Calculated properties

When Ag2Sc3In (P4/mmm) is calculated with HSE06, the average volume per atom is 21.0 Å³/atom.
We ran r2SCAN+SOC on Sr2OIBr (Ima2) (+0.75% biaxial strain in the (100) plane) and found that its average volume per atom is 30.6 Å³/atom.
We ran PBEsol on CuSbTe2 (copper antimony ditelluride) (Pnma) and found that its calculated minimum direct energy gap is 0.575 eV.
When NaBrCl2 (P63/mmc) is calculated with PET-MAD-S 1.6 (machine-learned potential) (remark: without LO-TO splitting), the top zone-centre optical mode is 279 1/cm.
In experiments on unstrained YN (Fm-3m), the smallest direct gap is 1.45 eV (powder, optical absorption edge). We ran QSGW on rocksalt yttrium nitride (Fm-3m) ([001] axis strained uniaxially by -3%) and found that its calculated minimum direct energy gap is 1.692 eV.
When LuTaO4 (I41/a) (on the lattice of LuVO4) is calculated with RS-DDH+SOC, the calculated minimum direct energy gap is 6.821 eV.
When AsSO3F (P21/m) is calculated with PBEsol, the mass per unit volume is 2.895 g/cm3, the average nearest-neighbor distance ⟨dNN⟩ is 1.624 Å, the unit-cell edge length a is 4.628 Å, the lattice parameter b is 6.553 Å, the c is 6.589 Å and the conventional unit-cell parameter β is 92.86 deg.
We ran r2SCAN on BaAsF (Cmcm) and found that its ΔHf is -2.60 eV/atom.
We ran PBEsol on SnBaN (P42/mmc) and found that its c33 is 57.90 GPa, its c44 is 37.25 GPa, its Hill-averaged Poisson ratio is 0.240, its longitudinal wave velocity of the polycrystalline aggregate is 4.043 km s⁻¹, its vt (polycrystal) is 2.364 km s⁻¹ and its Debye temperature from elastic constants is 271.2 K.
When MgSi (Pnma) is calculated with r2SCAN, the density of states within about 0.4 eV of the Fermi energy is 0.259 states/eV per atom.
We ran PBEsol on Zn3Mg2S3Te2 (R3m) and found that its c33 is 105.1 GPa, its c44 is 14.99 GPa, its Hill-averaged Poisson ratio is 0.334, its longitudinal wave velocity of the polycrystalline aggregate is 4.458 km s⁻¹, its vt (polycrystal) is 2.227 km s⁻¹ and its Debye temperature from elastic constants is 257.6 K.
When PbCa2SrTeSe3 (Pm) is calculated with HSE06, the calculated bandgap energy is 2.83 eV.
When Ca2SrS3 (P-3m1) is calculated with mBJ, the average electron effective mass is 0.50 m_e.
When Al3GaN3As (P3m1) (-2.4% isotropic strain within the (0001) plane) is calculated with PBEsol, the density of states within about 0.2 eV of the Fermi energy is 0.234 states/eV per atom and the mean in-plane stress σ∥ (positive = tensile) is -4.925 GPa.
We ran r2SCAN on AlAgSr2 (Amm2) and found that its electron-phonon resistivity at 300 K is 35.1 μΩ cm.
We ran PET-MAD-S 1.6 (machine-learned potential) on NbTiGeC (P63mc) (remark: without LO-TO splitting) and found that its top zone-centre optical mode is 620 1/cm.
We ran r2SCAN on Mg4ZnO5 (Immm) (at 8 GPa) and found that its unit-cell edge length a is 2.939 Å, its lattice parameter b is 4.152 Å, its c is 14.69 Å, its mass per unit volume is 4.496 g/cm3, its average nearest-neighbor distance ⟨dNN⟩ is 2.066 Å and its min. Mg–1NN distance is 2.055 Å.
When AlP2 (P6/mmm) is calculated with HSE06, the mean Fermi speed is 13.63 10⁵ m/s.
We ran SCAN on GaB2P2Sb (P3m1) and found that its average electron effective mass is 0.33 m_e.
When Ga3In2AsSb4 (R3m) is calculated with PBEsol, the c44 is 23.60 GPa, the Hill-averaged Poisson ratio is 0.278, the Vickers hardness HV from an empirical formula is 3.907 GPa, the longitudinal wave velocity of the polycrystalline aggregate is 3.877 km s⁻¹, the vt (polycrystal) is 2.149 km s⁻¹ and the Debye temperature from elastic constants is 230.2 K.
Experimentally, unstrained Mg2Si (Fm-3m) has a volume of 21.22 Å³/atom (diffraction). We ran PBEsol on Mg2Si (Fm-3m) (+1.2% uniaxial strain along [001]) and found that its average volume per atom is 21.3 Å³/atom.
We ran r2SCAN on NiAg8 (I4/mmm) (remark: without LO-TO splitting) and found that its top zone-centre optical mode is 166 1/cm.
Experiment gives unstrained Mn3Ge (D0_22, I4/mmm) a saturation moment per atom of 0.23 μB (298 K, composition Mn3.4Ge). When hexagonal Mn3Ge (P63/mmc) (+2.4% biaxial strain in (0001), no Poisson relaxation) is calculated with r2SCAN, the magnetic moment is 2.74 μB per atom.
When ScSeH (P-6m2) is calculated with PBE0, the bulk modulus B0 is 101 GPa.